AlB2-type ScB2 (P6/mmm), (11-20) surface, 6.3 Å film | PBEsol | electron work function 3.88 eV; vs experiment: work function 5 eV (single crystal, (11-20) face, synchrotron X-ray photoemission)
VF2 (P42/mnm), (001) surface, 8.2 Å film | LDA+U | largest local spin magnetic moment μ<sub>spin</sub> 2.650 μ_B
SnGe<sub>3</sub>SSe<sub>3</sub> (Pm) | r2SCANh | calculated widest band gap in the vicinity of the Fermi level 1.380 eV | calculated energy separation between the highest filled and lowest empty states 1.380 eV
HfSSe (P3m1), Vac<sub>Se</sub> (q = 0), under +1.5% of biaxial strain in the (0001) plane, 27-atom cell | PBE+D3(BJ) | avg. 1NN radial relaxation around the defect (+ outward, − inward) 0.319 Å | max. displacement of host atoms 0.320 Å
rutile-type chromium dioxide | PBEsol (remark: doubtful: the average over energy may be far from the value at the Fermi level itself, and can even change the other way) | degree of spin polarisation around E<sub>F</sub> 96.59 %
K<sub>2</sub>Rb<sub>3</sub>CsBr<sub>6</sub> (Cmmm) | PBE | average bond length from K to its 8 closest atoms 3.603 Å
PtTe (P6<sub>3</sub>/mmc) | PBE (remark: doubtful) | mean Fermi velocity ⟨v<sub>F</sub>⟩ 6.465 10⁵ m/s
GaAl<sub>2</sub>InAs<sub>3</sub>Sb (P1), Ge<sub>Sb</sub> (site 2 of 2), 25% Ge | r2SCAN | unit-cell parameter a 7.208 Å | cell parameter along the b axis 8.241 Å | c-axis lattice parameter 8.331 Å | mean dopant–neighbour distance over the 4 closest atoms 2.473 Å | lattice volume change on a per-atom basis -1.403 %